CsOs2O6 (Fd-3m): calculated and measured properties

Band gap
- calculated, rev-vdW-DF2: 0.00 eV
- calculated, hybrid DFT (HSE06): 0.00 eV
- calculated, r2SCAN+D3(BJ)+SOC: 0.00 eV
- calculated, TPSS: 0.00 eV
- calculated, DFT (PBEsol): 0.00 eV
- calculated, DFT (PBE): 0.00 eV
- calculated, revTPSS: 0.00 eV
- calculated, r2SCAN+rVV10: 0.00 eV
- calculated, DFT (r2SCAN): 0.00 eV
- calculated, WC: 0.00 eV
- experiment: 0 eV (β-pyrochlore, a metal, no gap)

Lattice constant a
- calculated, DFT-LDA: 10.05 Å
- calculated, hybrid DFT (HSE06): 10.14 Å
- calculated, MS2: 10.15 Å
- calculated, DFT (PBEsol): 10.17 Å
- calculated, DFT (PBE): 10.24 Å
- calculated, vdW-DF2: 10.41 Å
- calculated, DFT (r2SCAN): 10.15 Å
- calculated, HSE06+D3: 10.09 Å
- calculated, revPBE: 10.3 Å
- calculated, optB86b-vdW: 10.19 Å
- calculated, revPBE+D3: 10.22 Å
- calculated, LAK: 10.24 Å
- calculated, PBE0: 10.14 Å
- calculated, BEEF-vdW: 10.29 Å
- experiment: 10.148 Å (beta-pyrochlore, cubic, 300 K, powder XRD)
- experiment: 10.149 Å (β-pyrochlore)

Debye temperature
- calculated, optB86b-vdW: 452 K
- calculated, DFT (PBE): 449 K
- calculated, RPBE: 442 K
- calculated, rev-vdW-DF2: 451 K
- calculated, LAK: 451 K
- calculated, optB88-vdW: 449 K
- calculated, AM05: 460 K
- calculated, vdW-DF2: 429 K
- calculated, BLYP: 438 K
- calculated, DFT (PBEsol): 458 K
- calculated, PBE+D3: 452 K
- calculated, revTPSS: 450 K
- calculated, DFT-LDA: 464 K
- calculated, DFT (r2SCAN): 457 K
- experiment: 232 K (β-pyrochlore)